DFT results

MgWO4 (Cmcm)
functional: LAK
calculated bandgap: 5.2 eV
experiment: MgWO4 (wolframite, monoclinic, P2/c): band gap 4.06 eV

hexagonal HgO
functional: PBE+D3(BJ)
total energy with respect to the Pnma structure: 1.72 meV atom⁻¹

SnSi₄C₅ (R3m)
functional: revPBE+D3(BJ)
electron effective mass: 0.38 mₑ

SnGeSiN₄ (Pm)
functional: PET-OMat-S (machine-learned potential)
V/N: 13 A^3/atom

C40 VSi₂ (P6₂22), biaxially strained by +3% in the (0001) plane
functional: PBE
calculated bandgap: 0.0 eV
experiment: unstrained VSi2 (P6222): band gap 0 eV (a metal, no gap)

LiLaTi2O6 (I-42m), at 3 GPa
functional: HSE06
calculated bandgap: 3.6 eV

Al₄GeSiS₁₀ (Pmn2₁), biaxially strained by -0.8% in the (001) plane
functional: HSE06@PBE
calculated smallest valence-to-conduction band gap at the same k-point: 3.143 eV

alpha-GaAsO₄ (P3₁21), biaxially strained by +3% in the (112̄0) plane
functional: LDA
electron effective mass: 0.47 mₑ